Computed values

wurtzite BeO (space group P6₃mc), uniaxial strain ε = -1.6% along [0001] by PET-OMAD-S+D3(BJ) (machine-learned potential) => volume 6.7 Å³/atom; vs observed: unstrained BeO (P63mc): volume = 6.90 Å³/atom (diffraction)
tetragonal ordered Na₃OCl₀.₅I₀.₅ (space group P4/mmm) by MACE-MPA-0 (machine-learned potential) => volume 20.7 Å³/atom
monoclinic PdPt₃Ge₄ (space group Pm) by PBE => volume 16.8 Å³/atom
LuOs3B2 (space group P6/mmm) by r2SCAN => volume 13.1 Å³/atom; vs observed: volume = 13.16 Å³/atom (diffraction)
hexagonal NiBNP (space group P6̄m2) by LDA => volume 12.6 Å³/atom
hexagonal AgGaSSe (space group P6̄m2) by LDA => volume 22.8 Å³/atom
tetragonal MgSnO₂ (space group P4mm), under 2 GPa by PBEsol+D3 => volume 15.6 Å³/atom
trigonal Ga₂SbB₃N₆ (space group P3m1) by PET-OMat-S (machine-learned potential) => volume 9.4 Å³/atom
trigonal Ge₂Au₂Te₅ (space group P3̄m1) by rVV10 => volume 27.2 Å³/atom
orthorhombic ordered PdGe₀.₅Si₀.₅ (space group Pmn2₁) by RPBE => volume 16.1 Å³/atom
hexagonal CO₂ (space group P6₂22) by PBE => volume 8.2 Å³/atom; vs observed: CO2 (Pa-3): volume = 14.82 Å³/atom (150 K, diffraction)
beta-Ta (space group P4₂/mnm) by SevenNet-l3i5 (machine-learned potential) => volume 18.7 Å³/atom; vs observed: Ta (P-421m): volume = 18.44 Å³/atom (295 K, diffraction)
orthorhombic Al₂O₃ (space group Fdd2) by PBE => volume 8.6 Å³/atom; vs observed: Al2O3 (R-3c): volume = 8.48 Å³/atom (diffraction)
Li3Ag3Sn2 (space group Pmm2), +2% biaxial strain in the (001) plane by PET-OMAD-S (machine-learned potential) => volume 17.7 Å³/atom
rhombohedral PbRuP₂ (space group R3m), under 2 GPa by PET-OMat-S (machine-learned potential) => volume 22.5 Å³/atom
rhombohedral BiSbSeTe₂ (space group R3m) by LDA => volume 30.3 Å³/atom
cubic Cs₂AgScF₆ (space group Fm3̄m) by PBE => volume 18.9 Å³/atom
GaP (space group P-6m2) by PET-MAD-S 1.6 (machine-learned potential) => volume 17.4 Å³/atom; vs observed: GaP (F-43m): volume = 20.24 Å³/atom (diffraction)
cubic Cs₂SnBr₆ (space group Fm3̄m) by PET-MAD-S 1.6 (machine-learned potential) => volume 36.4 Å³/atom
InSb (space group P63/mmc) by LDA => volume 27.3 Å³/atom; vs observed: InSb (F-43m): volume = 33.98 Å³/atom (diffraction)
tetragonal ordered PbS₀.₅Te₀.₅ (space group P4/mmm) by LDA => volume 28.6 Å³/atom
orthorhombic CoCuAl₂ (space group Pmc2₁) by PBEsol => volume 12.3 Å³/atom
tetragonal BaMnPBi (space group I4/mmm), uniaxial strain ε = -4.5% along [001] by MACE-MPA-0 (machine-learned potential) (remark: not the ground state) => volume 26.4 Å³/atom
cubic ordered Zn₀.₂₅Hg₀.₇₅Te (space group P4̄3m) by r2SCAN (remark: doubtful) => volume 33.7 Å³/atom